{"formula": "rutile-type IrO2", "xc": "revPBE", "computed band-gap energy [eV]": 0.00, "measured": "band gap = 0 eV (rutile, metallic, no gap)"}
{"formula": "monoclinic Ni4Si3Ge", "sg": "Pm, #6", "xc": "PET-OMat-S (machine-learned potential)", "remark": "without LO-TO splitting", "maximum zone-center phonon frequency (no LO-TO splitting) [cm-1]": 391}
{"formula": "HfZrO4", "sg": "P21/c", "xc": "PET-OMAD-S (machine-learned potential)", "mean atomic volume [Å³/atom]": 12.5}
{"formula": "orthorhombic Mg2SSe", "sg": "Ima2, #46", "xc": "PET-OMat-S (machine-learned potential)", "formation energy [eV atom⁻¹]": -1.33}
{"formula": "trigonal Zn3MgO4", "sg": "P3m1, #156", "case": "uniaxial strain ∥ [0001]: -2%", "xc": "GW (G0W0@PBE)", "computed direct gap Eg,dir [eV]": 2.594, "measured": "Mg0.25Zn0.75O (alloy, wurtzite, P63mc): band gap = 3.8 eV (film, 300 K, optical absorption)"}
{"formula": "B2 MnAu", "xc": "DFT (PBE)", "remark": "not the ground state", "elastic constant C12 [GPa]": 107.4, "elastic constant C44 [GPa]": 66.92, "largest on-site spin moment [μ_B]": 3.964, "Hill-averaged Poisson ratio": 0.359, "vL (polycrystal) [km s⁻¹]": 3.621, "speed of sound (shear waves, polycrystal) [km s⁻¹]": 1.697, "measured": "MnAu (phase not stated): ordered moment = 4.6 μB (for Mn, neutron diffraction)"}
{"formula": "hexagonal MnCoY2O6", "sg": "P-6m2, #187", "xc": "DFT-LDA", "total magnetic moment per atom [Bohr magnetons per atom]": 0.56}
{"formula": "SnC2Si9", "sg": "P3", "case": "-2% biaxial strain in the (0001) plane", "xc": "HSE06@PBE", "computed direct gap Eg,dir [eV]": 1.620}
{"formula": "cubic CuTa3", "sg": "Pm-3m, #221", "xc": "DFT (PBEsol)", "mean atomic volume [Å³/atom]": 16.3}
{"formula": "orthorhombic GeTeO4", "sg": "Cmmm, #65", "case": "at a pressure of 10 GPa", "xc": "DFT (PBEsol)", "longest Ge bond length in the first coordination shell [Å]": 1.941, "relative volume change [%]": -4.585}
{"formula": "tetragonal NbRuSr2O6", "sg": "I4/m, #87", "xc": "PBEsol+D3(BJ)-ATM", "near-Fermi-level density of states (DOS, window half-width ≈ 0.2 eV) [states/eV per atom]": 0.331, "DOS spin polarization near EF [%]": -71.11, "largest on-site spin moment [μ_B]": 0.568}
{"formula": "orthorhombic Mo3WTe8", "sg": "Pmm2, #25", "xc": "rev-vdW-DF2", "remark": "doubtful", "hole effective mass (harmonic mean over directions) [m₀]": 1.515}
{"formula": "monoclinic ZnMg2Cl6", "sg": "C2/m, #12", "case": "biaxially strained by +2% in the (001) plane", "xc": "PBE+D3(BJ)", "low-frequency dielectric constant": 6.8}
{"formula": "RbKLa2Te4", "sg": "C2/m", "xc": "HSEsol", "computed direct gap Eg,dir [eV]": 2.372}
{"formula": "SnPI", "sg": "Cm", "xc": "PET-MAD-S 1.6+D3(BJ) (machine-learned potential)", "G_VRH [GPa]": 12.75, "VRH-averaged elastic modulus E [GPa]": 32.87}
{"formula": "cubic In4ZnMgO8", "sg": "F-43m, #216", "xc": "DFT (PBE)", "remark": "doubtful", "hole effective mass (harmonic mean over directions) [m₀]": 1.669}